When K1 Pt2 S3 (R-3m, #166) is calculated with PBEsol, the average volume per atom is 23 Å^3/atom. In experiments on K1 Pt2 S3 (R-3m), the volume is 22.63 Å³/atom (diffraction).
When Nb1 Rh3 (Pm-3m, #221) (at 7.5 GPa) is calculated with PBEsol, the density of states within about 0.2 eV of the Fermi energy is 0.526 states/eV per atom, the average v_F is 5.508 10⁵ m/s, the VRH shear modulus G is 180.5 GPa, the VRH-averaged elastic modulus E is 455.3 GPa, the C11 is 494.3 GPa and the C12 is 229.5 GPa.
When Mg1 Se2 Zn1 (P3m1, #156) (+1% uniaxial strain along [1-100], other dimensions held) is calculated with MACE-MPA-0 (machine-learned potential) (remark: without LO-TO splitting), the highest optical phonon frequency at Γ is 269 cm-1.
When BaPbTi2O6 (P4/mmm) (+1% biaxial strain in the (110) plane) is calculated with PBE, the calculated direct band gap is 1.923 eV.
We ran HSE06 on Pb2HfTiO6 (P4/mmm) and found that its calculated band gap is 2.8 eV.
When cadmium chromium selenide (Fd-3m, #227) (on the lattice of CdCr2S4) is calculated with PBEsol (remark: doubtful), the density of states within about 0.4 eV of the Fermi energy is 0.144 states/eV per atom and the spin polarization near E_F is 17.61 %.
We ran SevenNet-0 (machine-learned potential) on calcium zirconate (P4mm, #99) (remark: without LO-TO splitting) and found that its highest optical phonon frequency at Γ is 590 cm-1.
When Al1 N2 Nb1 (P-3m1, #164) (-1.2% biaxial strain in the (0001) plane) is calculated with MACE-MPA-0 (machine-learned potential) (remark: without LO-TO splitting), the highest optical phonon frequency at Γ is 672 cm-1.
We ran PBEsol on Al2 As1 Bi1 (P3m1, #156) and found that its bulk modulus B is 54 GPa.
When dimagnesium carbide (Fm-3m, #225) (-2.4% uniaxial strain along [001]) is calculated with PBEsol, the ρ is 2.584 g/cm^3, the mean NN distance is 2.330 Å, the smallest first-neighbour distance of carbon is 2.330 Å, the longest C bond length in the first coordination shell is 2.330 Å and the mean transverse strain ε_trans is 0.027 %. Experimentally, unstrained Mg2C (cubic, Fm-3m) has a density of 2.503 g/cm³.
When C2 Si1 Zr1 (P3m1, #156) (P3m1 order with 25% unlike pairs) is calculated with HSE06, the calculated band gap is 1.3 eV.
When BST50 (I4mm, #107) (+4.5% uniaxial strain along [100], other dimensions held) is calculated with PBEsol, the E_strained − E_unstrained is 22.97 meV per atom and the longitudinal stress in uniaxial tension (+) or compression (−) is 13.14 GPa.